At the HSE12s level, SrY2Se4 in P2/m shows a computed bandgap energy of 2.1 eV.
At the DFT (LDA) level, Ba4Zr3TiO12 in P4/mmm (at 8 GPa) shows a computed Eg^dir of 2.041 eV.
According to HSE06+D3, C8H6Se2 in P21/c has a computed Eg^dir of 3.351 eV and a mh* (harmonic average over directions) of 2.813 m_e.
According to MACE-MPA-0 (machine-learned potential), In3Sr7O2 in Cmmm has an atomic volume of 29 Å^3/atom.
According to r2SCAN+D3(BJ), TiMo2S2Se4 in P3m1 (-2% uniaxial strain along [1-100]) has an a of 3.267 angstrom, a c of 19.49 angstrom, a D_calc of 5.642 g/cm^3, an avg. NN distance rNN of 2.479 angstrom, a shortest S–neighbor distance in the first coordination shell of 2.413 angstrom and a maximum first-shell S–neighbour separation r_max of 2.428 angstrom.
At the DFT (PBEsol) level, ordered Sr0.5Ca0.5O2 in C2 shows a static dielectric constant κ of 9.
According to DFT (LDA), CO2 in Pbcn (remark: doubtful) has a mh* (harmonic average over directions) of 3.711 m_e.
At the MGGAC level, NiPd2Fe4Mn in P4/mmm (uniaxial ε_[100] = +2.4%, ε⊥ = 0) shows a net spin moment of 2.2 μB/atom.
According to PET-MAD-S 1.6 (machine-learned potential), NiBaO3 in P63mc ((0001) biaxial strain, ε = +0.75%) (remark: doubtful) has an energy relative to the unstrained structure of 1.018 meV per atom and an average in-plane stress (σxx + σyy)/2 (tensile > 0) of 1.600 GPa.
At the DFT (PBEsol) level, Gd2B3C2 in Cmmm shows an a of 3.383 angstrom, a lattice parameter b of 13.65 angstrom, a c of 3.665 angstrom, a D_calc of 7.280 g/cm^3, an avg. NN distance rNN of 1.777 angstrom and a shortest C–neighbor distance in the first coordination shell of 1.440 angstrom.
According to DFT (r2SCAN), Ni3IrV4 in R-3m (external pressure of 1.5 GPa) (remark: doubtful) has a net spin moment of 0.3 μB/atom.
According to rVV10, CBr2O4 in Pna21 (remark: doubtful) has a mh* (harmonic average over directions) of 3.261 m_e.
According to r2SCAN+D3(BJ), I2Br in C2 (ε_[100] = -0.5%, uniaxial) has an a of 6.984 angstrom, a lattice parameter b of 5.560 angstrom, a c of 12.78 angstrom, a D_calc of 4.574 g/cm^3, an avg. NN distance rNN of 2.758 angstrom and a shortest I–neighbor distance in the first coordination shell of 2.713 angstrom.
According to PET-OMat-S (machine-learned potential), Al9NiMoTa in R3 (external pressure of 20 GPa) has an atomic volume of 14 Å^3/atom.
According to DFT (PBEsol), Sc4FeSeS2 in P2/m (remark: without LO-TO splitting) has a top zone-centre optical mode of 321 1/cm.
At the SCAN+rVV10 level, Cu3SbSe4 in Pc (remark: doubtful: it includes the strain energy of another functional's geometry) shows a heat of formation of -0.1 eV per atom. As measured, Cu3SbSe4 (I-42m) has a formation enthalpy of -178 kJ/mol, or -0.231 eV per atom (at 298 K, by electromotive force measurements).
According to rVV10, ScSiTe3 in P-31m has an electron effective mass m* of 0.52 m_e.
According to MACE-MPA-0 (machine-learned potential), PdK2Se2 in Cmc21 has an incompressibility of 25 GPa.
At the MS-PBEl level, Pb4CdSnS6 in P2/m (remark: doubtful: it includes the strain energy of another functional's geometry) shows a heat of formation of -0.4 eV per atom.
According to DFT (r2SCAN), TaZr3Si4C8 in P1 has a near-Fermi-level density of states (DOS, window half-width ≈ 0.4 eV) of 0.183 states/eV per atom.
According to DFT (PBEsol), Ba2OTe in P4/nmm (-1% biaxial strain in the (001) plane) has a computed Eg^dir of 1.665 eV. Experimentally, unstrained Ba2OTe (P4/nmm) has an optical gap of 3.0 eV (approximate value).
According to rSCAN, Mo2Zr2S5Te3 in P3m1 has a near-Fermi-level density of states (DOS, window half-width ≈ 0.4 eV) of 0.388 states/eV per atom.
According to SOGGA, MnCoGe in P63/mmc has a near-Fermi-level density of states (DOS, window half-width ≈ 0.2 eV) of 0.793 states/eV per atom, an electron spin polarization in an energy window around EF of -11.09 % and a highest spin magnetic moment among all atomic sites of 2.497 μ_B. Measurements on it find an ordered moment of 2.4 μB (hexagonal Ni2In-type, for Mn, NMR).
According to hybrid DFT (HSE06), Cr3WNb4N4 in Amm2 (ε_[100] = +0.5%, uniaxial) has a computed bandgap energy of 0.0 eV.